Simulation summary

skutterudite IrAs3 by MS2 → elastic modulus C33 287 GPa, elastic modulus C44 92.3 GPa, elastic modulus C66 92.3 GPa
cubic perovskite NiKF3 by revPBE → elastic modulus C33 116 GPa, elastic modulus C44 32.5 GPa, elastic modulus C66 32.5 GPa
MnCsBr3 (P63/mmc) by DFT (LDA) → elastic modulus C33 49.0 GPa, elastic modulus C44 6.5 GPa, elastic modulus C66 12.3 GPa; vs experiment: C33 = 39.3 GPa (single crystal, 298 K, ultrasonic phase comparison), C44 = 2.9 GPa (single crystal, 298 K, ultrasonic phase comparison)
chalcopyrite GaAgSe2 (I-42d) by HSEsol → elastic modulus C33 73.8 GPa, elastic modulus C44 25.8 GPa, elastic modulus C66 30.4 GPa; vs experiment: C33 = 70.7 GPa (inelastic neutron scattering), C44 = 21.2 GPa (inelastic neutron scattering), C66 = 24.7 GPa (inelastic neutron scattering)